DFT (PBEsol) gives AlSc3N4 [Pmmn] a calculated largest gap near EF of 0.238 eV and a calculated HOMO-LUMO energy gap ΔEHL of 0.238 eV. Experimentally, undoped Sc2S3 (Fddd) has a band gap of 2.8 eV. hybrid DFT (HSE06) predicts that substitutional molybdenum on the scandium site (site 1 of 2) in Sc2S3 [Fddd] (sublattice concentration 1/16) has a calculated largest gap near EF of 1.557 eV, a calculated HOMO-LUMO energy gap ΔEHL of 1.557 eV, a net magnetic moment of the simulation cell (spin only) of 3 Bohr magnetons and a highest spin magnetic moment among all atomic sites of 2.171 Bohr magnetons. PBE0 gives AuPSe4 [P-1] a calculated largest gap near EF of 2.343 eV and a calculated HOMO-LUMO energy gap ΔEHL of 2.343 eV. DFT (PBEsol) predicts that a neutral native silver interstitial in AgBO2 [C2/m] (32 atoms per supercell) has a calculated largest gap near EF of 0.983 eV and a calculated HOMO-LUMO energy gap ΔEHL of 0.000 eV. hybrid DFT (HSE06) gives substitutional technetium on the rhenium site in scheelite-type ReRbO4 (sublattice concentration 1/8) a calculated largest gap near EF of 5.431 eV and a calculated HOMO-LUMO energy gap ΔEHL of 5.431 eV. B3PW91 predicts that substitutional sulfur on the oxygen site (site 3 of 3) in WNiCa2O6 [P21/c] (sublattice concentration 1/24) has a calculated largest gap near EF of 3.300 eV, a calculated HOMO-LUMO energy gap ΔEHL of 3.300 eV, a net magnetic moment of the simulation cell (spin only) of 8 Bohr magnetons and a highest spin magnetic moment among all atomic sites of 1.719 Bohr magnetons. SCAN gives substitutional selenium on the tellurium site in AlAgSTe [I212121] (sublattice concentration 1/8) a calculated largest gap near EF of 1.374 eV and a calculated HOMO-LUMO energy gap ΔEHL of 1.374 eV. r2SCAN+rVV10 predicts that substitutional lead on the tin site in SnZnPAs [I212121] (10% Pb doping) has a calculated largest gap near EF of 0.644 eV and a calculated HOMO-LUMO energy gap ΔEHL of 0.644 eV. hybrid DFT (HSE06) gives substitutional manganese on the silver site (4-fold site) in Ag6SiSO8 [I41/amd] (sublattice concentration 1/12) (remark: doubtful: the moment doesn't fit the electron count, so bands are partly filled on this k-mesh) a calculated largest gap near EF of 0.676 eV, a calculated HOMO-LUMO energy gap ΔEHL of 0.000 eV, a net magnetic moment of the simulation cell (spin only) of 5 Bohr magnetons and a highest spin magnetic moment among all atomic sites of 4.604 Bohr magnetons. hybrid DFT (HSE06) gives MoW3Se3Te5 [Cm] a calculated largest gap near EF of 1.196 eV and a calculated HOMO-LUMO energy gap ΔEHL of 1.196 eV. r2SCAN+rVV10 gives substitutional tin on the bismuth site (3-fold site) in TiBi2CaO6 [R3] (sublattice concentration 1/6) a calculated largest gap near EF of 1.324 eV and a calculated HOMO-LUMO energy gap ΔEHL of 0.716 eV. DD-r2SCANH predicts that a neutral missing tin atom in SnGeSi2O8 [P-4] (48 atoms per supercell) has a calculated largest gap near EF of 6.930 eV and a calculated HOMO-LUMO energy gap ΔEHL of 6.930 eV. optB88-vdW predicts that HgAt2 [P42/nmc] has a calculated largest gap near EF of 0.444 eV and a calculated HOMO-LUMO energy gap ΔEHL of 0.444 eV. In experiments on undoped Ru2SrO6 (P-31m), the band gap is 0.4 eV (single crystal, 10 K, Ru L3 RIXS). r2SCAN50 gives substitutional iron on the ruthenium site in Ru2SrO6 [P-31m] (sublattice concentration 1/6) a calculated largest gap near EF of 4.237 eV, a calculated HOMO-LUMO energy gap ΔEHL of 4.237 eV, a net magnetic moment of the simulation cell (spin only) of 0.000 Bohr magnetons and a highest spin magnetic moment among all atomic sites of 3.629 Bohr magnetons. rev-vdW-DF2 predicts that NaAuO2 [P21/m] has a calculated largest gap near EF of 1.129 eV and a calculated HOMO-LUMO energy gap ΔEHL of 1.129 eV. Experimentally, undoped Tl2GeSe3 (triclinic, P-1) has a band gap of 1.7 eV. hybrid DFT (HSE06) gives substitutional vanadium on the germanium site in Tl2GeSe3 [P-1] (sublattice concentration 1/6) a calculated largest gap near EF of 1.853 eV, a calculated HOMO-LUMO energy gap ΔEHL of 1.853 eV, a net magnetic moment of the simulation cell (spin only) of 1 Bohr magnetons and a highest spin magnetic moment among all atomic sites of 1.181 Bohr magnetons. hybrid DFT (HSE06) predicts that a neutral sulfur-on-tin antisite (site 1 of 3) in HgSn3Pb2S6 [P1] (36 atoms per supercell) has a calculated largest gap near EF of 0.708 eV and a calculated HOMO-LUMO energy gap ΔEHL of 0.708 eV. Measurements on undoped Al0.25Ga0.25In0.5P (alloy, F-43m) find a band gap of 2.25 eV (disordered alloy, at direct-indirect crossover composition). DFT (PBEsol) predicts that substitutional tin on the indium site in AlGaIn2P4 [P-4m2] (12.5% Sn doping) has a calculated largest gap near EF of 1.056 eV and a calculated HOMO-LUMO energy gap ΔEHL of 0.000 eV. hybrid DFT (HSE06) gives Al2Ga3In2N7 [Cm] a calculated largest gap near EF of 2.366 eV and a calculated HOMO-LUMO energy gap ΔEHL of 2.366 eV. HSE12 gives a neutral Cd-on-Pb antisite in Pb2CdSe2Te [P-3m1] (24-atom cell) a calculated largest gap near EF of 0.948 eV and a calculated HOMO-LUMO energy gap ΔEHL of 0.948 eV. Experiment gives Cu2O (Pn-3m) a band gap of 2.2 eV (cuprite). optB86b-vdW+U predicts that Cu2O [Pn-3m] has a calculated largest gap near EF of 0.836 eV and a calculated HOMO-LUMO energy gap ΔEHL of 0.836 eV. hybrid DFT (HSE06) gives a neutral missing aluminum atom (site 1 of 2) in Al4MgO7 [C2/c] (48 atoms per supercell) a calculated largest gap near EF of 3.302 eV, a calculated HOMO-LUMO energy gap ΔEHL of 2.146 eV, a net magnetic moment of the simulation cell (spin only) of 3 Bohr magnetons and a highest spin magnetic moment among all atomic sites of 0.808 Bohr magnetons. DFT (r2SCAN) predicts that substitutional fluorine on the chlorine site in PdLiKCl6 [P312] (sublattice concentration 1/36) (remark: doubtful: the cell isn't fully relaxed) has a calculated largest gap near EF of 1.602 eV and a calculated HOMO-LUMO energy gap ΔEHL of 1.602 eV. DFT (PBEsol) gives MoK3O3F3 [R3] a calculated largest gap near EF of 4.056 eV and a calculated HOMO-LUMO energy gap ΔEHL of 4.056 eV.